Calculated properties

crystal; symmetry; case; observed; method; result
MgCdSi2SbAs3; P1, no. 1; -; -; hybrid DFT (HSE06); "highest zone-centre vibration of the computed cell 388.2 cm⁻¹; energy of mixing from MgCdSi2As4 and MgCdSi2Sb4 in the I-4 structure 14.82 meV/atom"
CsKClI; R3m, no. 160; -; -; DFT (r2SCAN); highest zone-centre vibration of the computed cell 121.2 cm⁻¹
orthorhombic lanthanum scandium oxide; Pnma, no. 62; -; -; DFT (r2SCAN); highest zone-centre vibration of the computed cell 669.3 cm⁻¹
Ti3SnO8; C222, no. 21; -; -; PBE0; "highest zone-centre vibration of the computed cell 835.8 cm⁻¹; energy of mixing from TiO2 and SnO2 in the I41/amd structure 21.98 meV/atom"
indium digermanate; P21/c, no. 14; -; -; MACE-MPA-0+D3(BJ) (machine-learned potential); highest zone-centre vibration of the computed cell 962.8 cm⁻¹
KRbAl2S4; Pm, no. 6; -; -; DFT (PBEsol); highest zone-centre vibration of the computed cell 531.2 cm⁻¹
Na2MnSnS4; I-4; +1% biaxial strain in the (001) plane; -; PET-OMat-S (machine-learned potential); "highest zone-centre vibration of the computed cell 348.1 cm⁻¹; energy relative to the unstrained cell 0.394 meV/atom; mean in-plane stress, positive in tension 0.230 GPa"
Mg3NiO4; Pm-3m, no. 221; +3% [110] uniaxial strain, lateral dimensions fixed; -; DFT (PBEsol); "highest zone-centre vibration of the computed cell 536.2 cm⁻¹; largest spin moment on one atom 1.298 μB; energy relative to the unstrained cell 8.044 meV/atom; uniaxial stress, positive in tension 9.109 GPa"
SrAs3; C2/m; -; -; DFT (r2SCAN); highest zone-centre vibration of the computed cell 248.7 cm⁻¹
K2LiScI3Br3; Cm; -; -; PET-OMat-S (machine-learned potential); "highest zone-centre vibration of the computed cell 239.6 cm⁻¹; energy of mixing from K2LiScBr6 and K2LiScI6 in the I4/m structure 2.173 meV/atom"
Li2MnSnSe4; I-4, no. 82; (001) biaxial strain, ε = -3%; -; DFT (r2SCAN); "highest zone-centre vibration of the computed cell 369.7 cm⁻¹; largest spin moment on one atom 4.402 μB; energy relative to the unstrained cell 4.959 meV/atom; mean in-plane stress, positive in tension -1.078 GPa"
AlInGaBAs4; Pm; -; -; DFT (r2SCAN); "highest zone-centre vibration of the computed cell 565.6 cm⁻¹; energy of mixing from In2GaBAs4 and Al2GaBAs4 in the Pmm2 structure 4.098 meV/atom"
ordered BeSe0.25S0.75; Amm2, no. 38; -; -; hybrid DFT (HSE06); "highest zone-centre vibration of the computed cell 620.0 cm⁻¹; energy of mixing from BeS and BeSe in the P42/mnm structure 11.46 meV/atom"
MnPtF6; R-3, no. 148; +3% [11-20] uniaxial strain; -; hybrid DFT (HSE06); "highest zone-centre vibration of the computed cell 643.8 cm⁻¹; largest spin moment on one atom 4.433 μB"
kagome-staircase nickel orthovanadate; -; -; ordered moment = 2.4 μB (single crystal, for Ni, 0.1 K, single-crystal neutron diffraction); hybrid DFT (HSE06); "highest zone-centre vibration of the computed cell 921.9 cm⁻¹; largest spin moment on one atom 1.734 μB"
PdTeIBr; P21/m, no. 11; -; -; r2SCAN+D3(BJ); highest zone-centre vibration of the computed cell 214.3 cm⁻¹
Sr3STe2; C2/m, no. 12; -; -; DFT (PBEsol); highest zone-centre vibration of the computed cell 205.8 cm⁻¹
Hf3In; Fmmm, no. 69; -; -; HISS; highest zone-centre vibration of the computed cell 169.7 cm⁻¹
AuAlS2; I-42d, no. 122; -; -; hybrid DFT (HSE06); highest zone-centre vibration of the computed cell 445.7 cm⁻¹
Ge2N2O; Cmc21; -; -; DFT (r2SCAN); highest zone-centre vibration of the computed cell 912.9 cm⁻¹
GaIn2B2N5; Cm, no. 8; -; -; MACE-MPA-0 (machine-learned potential); highest zone-centre vibration of the computed cell 848.5 cm⁻¹
TiSn3O8; C222, no. 21; -; -; PET-OMat-S (machine-learned potential); "highest zone-centre vibration of the computed cell 734.6 cm⁻¹; energy of mixing from TiO2 and SnO2 in the I41/amd structure 19.89 meV/atom"
Hf2SnO6; P-31m, no. 162; -; -; SevenNet-l3i5 (machine-learned potential); highest zone-centre vibration of the computed cell 699.2 cm⁻¹
SbAsSe3; C2/m; -; -; rVV10; highest zone-centre vibration of the computed cell 212.5 cm⁻¹
ordered MgS0.25Se0.75; Amm2, no. 38; -; -; hybrid DFT (HSE06); highest zone-centre vibration of the computed cell 326.1 cm⁻¹
SrCaRh3Zn; R3m, no. 160; -; -; PET-OMat-S (machine-learned potential); "highest zone-centre vibration of the computed cell 222.8 cm⁻¹; energy of mixing from Sr2Rh3Zn and Ca2Rh3Zn in the R-3m structure 7.549 meV/atom"
CsLiCdSe2; I-4m2; -; -; SOGGA; highest zone-centre vibration of the computed cell 340.1 cm⁻¹
Cs2KNaOAt2; Immm, no. 71; -; -; DFT (r2SCAN); highest zone-centre vibration of the computed cell 273.4 cm⁻¹
Sr3TiSn2O9; P-3m1, no. 164; -; -; SevenNet-l3i5 (machine-learned potential); highest zone-centre vibration of the computed cell 786.1 cm⁻¹
Mg4Zn2GeO8; I4/mmm, no. 139; -; -; r2SCAN+D3(BJ)-ATM; "highest zone-centre vibration of the computed cell 625.1 cm⁻¹; energy of mixing from Mg6GeO8 and Zn6GeO8 in the Fm-3m structure -2.675 meV/atom"
TaW5Li4; Cmmm, no. 65; -; -; MACE-MPA-0 (machine-learned potential); highest zone-centre vibration of the computed cell 337.8 cm⁻¹
L12 PtFe3; -; -; -; EAM (force field); highest zone-centre vibration of the computed cell 262.2 cm⁻¹